r²SCAN+rVV10 run on Ag9Cu9Al16In2 (Cm, #8), distant dopant pair finished: density of states within about 0.4 eV of the Fermi energy = 0.283 states/eV per atom
HSE06 run on Sn2Ge3Si7 (Pm), neutral Ge-on-Si antisite (site 4 of 7), 24-atom cell finished: theoretical widest gap in the density of states around E_F = 0.833 eV, theoretical HOMO-LUMO gap = 0.833 eV
r²SCAN run on PdZrSb2 (P4/nmm, #129) finished: ΔH_f = -0.60 eV/atom
PBEsol run on Ga5Al3P6As2 (Cm), Pb substituting for Al (next to 3 As and 1 P), 1 in 6 finished: energy of substitution = 2.25 eV
LAK run on Ca2IrB (R3m), neutral Ir vacancy, 28-atom cell finished: density of states within about 0.4 eV of the Fermi energy = 0.556 states/eV per atom
evGW0@PBEsol run on rock salt potassium bromide (Fm-3m, #225), (001) surface plane, slab thickness = 13.1 Å (remark: doubtful) finished: theoretical E_gap = 7.60 eV [expt.: bulk KBr (rock-salt, Fm-3m): band gap = 7.5 eV (approximate)]
PBEsol run on HfTi2AlN (Cmcm, #63), neutral Ti vacancy, cell size N_atoms = 30 finished: density of states within about 0.4 eV of the Fermi energy = 0.628 states/eV per atom
r²SCAN run on Pt2Al (Pnma, #62), Zn-on-Al substitution, 1 out of 8 finished: density of states within about 0.4 eV of the Fermi energy = 0.350 states/eV per atom
LDA run on ferroelectric LiTaO3 (R3c) finished: isotropic shear modulus μ (Hill approximation) = 96.60 GPa, isotropic Young's modulus in the Voigt–Reuss–Hill (VRH) scheme = 235.5 GPa, single-crystal elastic constant C11 = 250.4 GPa, single-crystal elastic constant C12 = 55.12 GPa, single-crystal elastic constant C13 = 92.45 GPa, single-crystal elastic constant C33 = 286.8 GPa [expt.: shear modulus = 92.02 GPa (trigonal, 298 K, Hill average of measured adiabatic single-crystal elastic constants), Young's modulus = 200 GPa (approximate value), C11 = 233.3 GPa (296 K, ultrasonic velocities), C12 = 47 GPa (single crystal, 298 K, constant field), C13 = 81.1 GPa (single crystal, 298 K, constant electric field), C33 = 282.7 GPa (trigonal, single crystal, 293 K, ultrasonic)]
r²SCAN run on Ga3N2P (P3m1, #156) finished: theoretical E_gap = 0.00 eV
PBEsol run on Sc3MnS4 (Pm-3m, #221) (remark: doubtful: the cell and its end members may not have kept one structure) finished: mixing energy relative to ScS and MnS in the Fm-3m structure = -14.86 meV per atom
LDA (VWN) run on Sr3PtAlIn2Sn2 (Amm2, #38) (remark: doubtful: it includes the strain energy of another functional's geometry) finished: mixing energy relative to Sr3PtIn3Sn2 and Sr3PtAl3Sn2 in the P-62m structure = -3.065 meV per atom